{"compound": "PbS", "space_group": "P63mc", "system": "(0001)-plane biaxial strain: -1%", "method": "rev-vdW-DF2", "calculated minimum direct band gap [eV]": 0.275, "experimental value": "unstrained PbS (rocksalt, Fm-3m): smallest direct gap 0.41 eV (300 K)"}
{"compound": "MgHgZn2Te4", "space_group": "Amm2", "system": "(010)-plane biaxial strain: -1%", "method": "r²SCAN", "calculated minimum direct band gap [eV]": 0.942}
{"compound": "Ga2AlB2N5", "space_group": "R3m", "method": "r²SCAN", "calculated minimum direct band gap [eV]": 3.700}
{"compound": "SrMg2P2O8", "space_group": "R3m", "method": "PBE0", "calculated minimum direct band gap [eV]": 6.171}
{"compound": "BaCa2NP", "space_group": "P4/mmm", "system": "at 1.5 GPa", "method": "HSE06", "calculated minimum direct band gap [eV]": 0.481}
{"compound": "C40H60N2O6", "space_group": "P-1", "system": "at 4 GPa", "method": "HSE06+D3(BJ)", "calculated minimum direct band gap [eV]": 1.597, "experimental value": "C40H60N2O6 (P-1): optical gap 1.91 eV (film, optical absorption)"}
{"compound": "Ge6Se5Te", "space_group": "C2/m", "system": "at 2 GPa", "method": "BLYP", "calculated minimum direct band gap [eV]": 0.479}
{"compound": "CsScS2", "space_group": "P63/mmc", "method": "r²SCAN", "calculated minimum direct band gap [eV]": 2.917}